monoclinic gallium(III) selenide, nickel substituting for gallium (site 2 of 2), 8.33% Ni substitution | r²SCAN | total spin moment per cell 3 μB | largest local spin magnetic moment μ_spin 1.424 μB
In3Ir2Sc3 (#189), neutral vacancy on the indium sublattice, simulation box of 24 atoms | PBEsol | electronic density of states near the Fermi level (within about 0.4 eV) 0.636 states/eV per atom
scandium oxybromide, lutetium substituting for scandium in a sheet, 1 out of 8 | r²SCAN | conduction band minimum below the vacuum level 3.8 eV
Ge6SSe2Te3 (#1), neutral vacancy on the tellurium sublattice (site 1 of 3), simulation box of 24 atoms | HSE06 (remark: doubtful: the k-points may have missed a band edge, or a crossing of bands) | calculated largest gap near EF 0.284 eV | calculated energy of the lowest unoccupied state relative to the highest occupied state 0.284 eV
GeSnTe4 (#82) | HSEsol | calculated bandgap 0.3 eV
AsCoNdO(101) surface (#129), 3.5 Å thick film | PBEsol | calculated bandgap 0.0 eV; vs experiment: bulk AsCoNdO (P4/nmm): band gap = 0 eV (metallic, no gap)
CGe6Si6Sn (#8), phosphorus substituting for germanium (site 6 of 6), 1 out of 18 | LDA | electronic density of states near the Fermi level (within about 0.4 eV) 0.077 states/eV per atom
Cu2IrNiSc4 (#166) | r²SCAN | a 4.535 Å | c-axis length 22.23 Å
SnPtO4, Ge substituting for Sn in a sheet, 16.7% Ge | LDA | conduction band minimum below the vacuum level 5.8 eV
Cd4MgS3Se2 (#160) | PBEsol | K0 56 GPa
Ag4AlZn2 (#65), neutral zinc antisite on the aluminum site, relative to the pure elements, supercell of 28 atoms | r²SCAN (remark: doubtful: it includes the strain energy of another functional's geometry) | E_f 0.1 eV
CaCu2O4Sr (#139) | PET-OMAD-S (machine-learned potential) | average volume per atom 12 Å3/atom
LiFeSiO4 (Pc), neutral O vacancy (site 2 of 4), 28-atom cell | HISS (remark: doubtful) | calculated largest gap near EF 2.680 eV
HINa2S (#11), neutral vacancy on the iodine sublattice, relative to the pure elements, supercell of 40 atoms | r²SCAN | E_f 4.0 eV
Ir11Nb4Ta (#38), near configuration | PBEsol | electronic density of states near the Fermi level (within about 0.4 eV) 0.532 states/eV per atom
Sn2Ge3SeTe4 (R3m), (11-20) surface, 4.3 Å film | HSE06 | calculated minimum direct band gap 1.399 eV